Within r²SCAN+rVV10, BiLiNa (Pmmn, #59) is found to have a volume of 25 Å³ per atom.
Ba2ScInO5 (Ima2) was studied in r2SCAN, where its volume equals 17 Å³ per atom.
Within HSE06, NiZnSi2O6 (C2/c, #15) is found to have a volume of 11 Å³ per atom.
Within r²SCAN+rVV10, Rb2LiGaF6 (R-3m) is found to have a volume of 14 Å³ per atom. Experimentally, it has a volume of 14.17 Å³/atom (diffraction).
Within r²SCANh, Al27Cu9SbAs17Se18 (Pmm2, #25) is found to have a volume of 22 Å³ per atom.
Within r²SCAN+rVV10, FeAcN2 (P4/nmm, #129) is found to have a volume of 14 Å³ per atom.
Within r2SCAN, Sn4In2NiY2 (Cmmm, #65) is found to have a volume of 24 Å³ per atom.
Within HSE06, Ta7InO19 (P-6c2, #188) is found to have a volume of 12 Å³ per atom.
TiGa4O8 (Cmc21, #36) (spin-paired calculation) was studied in r2SCAN, where its volume equals 10 Å³ per atom.
Within r2SCAN, Zr4GaC2 (P63/mmc) is found to have a volume of 17 Å³ per atom.
Within r²SCAN+rVV10, VZrP (Pnma, #62) is found to have a volume of 15 Å³ per atom. When it is measured, the volume is 15.39 Å³/atom (diffraction).
Within r2SCAN, Sn2NiPr (Cmcm, #63) is found to have a volume of 23 Å³ per atom.
TaHfC (I-4m2, #119) (spin-paired calculation) was studied in r2SCAN, where its volume equals 15 Å³ per atom.
Within r²SCAN+rVV10, CdSc2Se4 (Fd-3m) is found to have a volume of 25 Å³ per atom.
Within r2SCAN, Al3Pt2Ca3 (Cmcm, #63) is found to have a volume of 23 Å³ per atom.
Within r²SCAN+rVV10, MgGa2SiN4 (I-42m) is found to have a volume of 11 Å³ per atom.